First-principles data

## (001) rock-salt CaO surface (Fm-3m), 7.2-Å-thick slab
HSE06@PBE results
theoretical E_gap: 4.25 eV
measured: bulk CaO (Fm-3m): band gap 7.03 eV

## Al1 As1 B3 Sb3 (R3m)
PBEsol+D3 results
remark: doubtful: it includes the strain energy of another functional's geometry
E_mix (ref. AlB₃Sb₄ and AlB₃As₄, both P-43m): 30.14 meV/atom

## Cd1 Pb4 S1 Te4 (Cm), neutral antisite Cd on the Pb sublattice (Cd_Pb) (site 1 of 4), relative to the pure elements, supercell of 30 atoms
LDA results
E_form: 0.29 eV

## (10-10) Al2 Cu1 surface (P-3m1), 5.0-Å-thick slab
PBEsol results
electronic density of states near the Fermi level (within about 0.2 eV): 0.457 states/eV per atom

## (110) B2 RuSi surface, 10.3-Å-thick slab
PBEsol results
surface energy γ: 1.94 J/m2

## (11-20) Co2 Cu1 Ta1 surface (P3m1), 4.0-Å-thick slab
PBE results
remark: doubtful: it includes the strain energy of another functional's geometry
surface energy γ: 2.18 J/m2

## Al2 As2 Ga1 In3 Sb4 (C2)
r2SCAN results
remark: doubtful: the cell and its end members may not have kept one structure
E_mix (ref. In₂AlAsSb₂ and Ga₂AlAsSb₂, both F222): 3.456 meV/atom

## Ag3 Cl2 F1 (I4/mmm)
PBEsol results
remark: doubtful: the cell and its end members may not have kept one structure
E_mix (ref. AgF and AgCl, both Fm-3m): -6.095 meV/atom

## C1 Mg1 Mn3 (Pm-3m)
PBEsol results
net magnetic moment μ: 1.09 μ_B/atom

## 3C-SiC
PBEsol results
length of lattice vector a: 4.364 Å
D_calc: 3.203 g cm⁻³
average nearest-neighbour interatomic distance: 1.890 Å
minimum interatomic distance excluding H atoms: 1.890 Å
measured: a = 4.359 Å (3C, 300 K), density 3.16 g/cm³ (β)

## (110) Co2 Ni2 Pd1 surface (I4mm), 7.1-Å-thick slab
r2SCAN results
electronic density of states near the Fermi level (within about 0.2 eV): 0.873 states/eV per atom
spin polarisation near the Fermi level: -72.52 %
maximum site-projected spin moment: 2.160 Bohr magnetons

## Ir3 Nb1, (111) surface slab, ca. 9 Å thick, outermost iridium exchanged for rhodium
PBE results
electronic density of states near the Fermi level (within about 0.2 eV): 0.900 states/eV per atom

## ordered SnS₁.₅Se₀.₅ (Imm2), Cl substituting for S (Cl_S) (site 2 of 3), 1 of 12 replaced
r2SCAN results
energy of substitution: -0.34 eV

## (101) Ca3 Cl2 Cu2 O4 surface (I4/mmm), 7.6-Å-thick slab
PBE results
average nearest-neighbour interatomic distance: 2.208 Å
film thickness (nucleus to nucleus): 7.477 Å
closest atom–atom distance: 1.908 Å

## Ga1 In2 Te3 (P-3m1), S substituting for Te (S_Te) (next to 6 In), 1 of 12 replaced
r2SCAN results
electronic density of states near the Fermi level (within about 0.4 eV): 0.394 states/eV per atom

## (100) In1 N3 Sc1 Y1 surface (C2/m), 4.9-Å-thick slab
PET-OMat-S (machine-learned potential) results
surface energy γ: 2.38 J/m2

## Ga3 S1 Se1 Te1, ultrathin sheet
PBE results
E_form: -0.52 eV per atom

## periclase (MgO), neutral vacant Mg site (Va_Mg), O-rich environment, 32 atoms per supercell
PBEsol results
E_form: 3.00 eV

## Al1 Ga2 In3 Se6, ultrathin sheet
PBE+rVV10L results
remark: doubtful: it includes the strain energy of another functional's geometry
E_form: -0.49 eV per atom

## Bi3SbTe6 (P1), neutral Bi vacancy (site 3 of 3), 30-atom cell
LDA results
theoretical largest Eg near the Fermi energy: 0.231 eV
theoretical occupied-unoccupied gap: 0.000 eV

## (100) Hf1 O4 Sn1 surface (Cmmm), 16.9-Å-thick slab
CHGNet 0.3.0 (machine-learned potential) results
surface energy γ: 0.86 J/m2

## PbSnSTe (R3m), (11-20) surface, 4.4 Å film
PBE results
EA: 3.43 eV

## (11-20) Mo1 N2 Ta1 surface (P3m1), 9.2-Å-thick slab
r2SCAN results
electronic density of states near the Fermi level (within about 0.2 eV): 0.338 states/eV per atom

## CoNiSi4 (R-3m), Zn substituting for Si (10-fold site), 1 in 16
PET-OMat-S (machine-learned potential) results
energy of substitution: 0.74 eV

## Hf2 N5 Ti1 Zr2 (R3m), Pb substituting for Hf (Pb_Hf) (site 2 of 2), 1 of 8 replaced
PBEsol results
electronic density of states near the Fermi level (within about 0.4 eV): 0.314 states/eV per atom

## Mo1 Nb1 O6 V2 (R3), Zr substituting for Nb (Zr_Nb), 1 of 4 replaced
r2SCAN+rVV10 results
remark: doubtful: the moment doesn't fit the electron count, so bands are partly filled on this k-mesh
total spin moment ms of the cell: 13.27 Bohr magnetons
maximum site-projected spin moment: 1.969 Bohr magnetons

## RbSO2F (P21/m), (001) surface, 20.4 Å film
r2SCAN+rVV10 results
theoretical smallest valence-to-conduction band gap at the same k-point: 4.476 eV

## B11 TiAg (P4/nmm)
EAM (force field) results
average volume per atom: 17.7 A^3/atom
measured: TiAg (P4/mmm): volume 17.17 Å³/atom (diffraction)

## Cu3Au-type NiPt₃, neutral O interstitial (Oᵢ), 32-atom supercell
r2SCAN results
remark: doubtful
total spin moment ms of the cell: 12.01 Bohr magnetons

## ilmenite-type LiNbO3 (R-3), (0001) surface, 18.9 Å film
optB88-vdW results
EA: 3.00 eV
measured: LiNbO3 (R3c): electron affinity 1.5 eV

## 1T-HfSe₂ (P-3m1), ultrathin sheet, 1 ML
HSE06@PBE results
theoretical E_gap: 1.30 eV
measured: bulk HfSe2 (P-3m1): band gap 1.1 eV

## Cu2MnSn (Cmcm)
MACE-MPA-0 (machine-learned potential) results
Voigt–Reuss–Hill shear modulus: 36.90 GPa
E_VRH: 97.56 GPa
Poisson's ratio from the Hill-averaged bulk and shear moduli: 0.322
speed of sound (longitudinal, polycrystalline): 4.125 km/s
transverse wave speed cT in a polycrystalline solid: 2.113 km/s
elastic Debye temperature θD: 285.1 K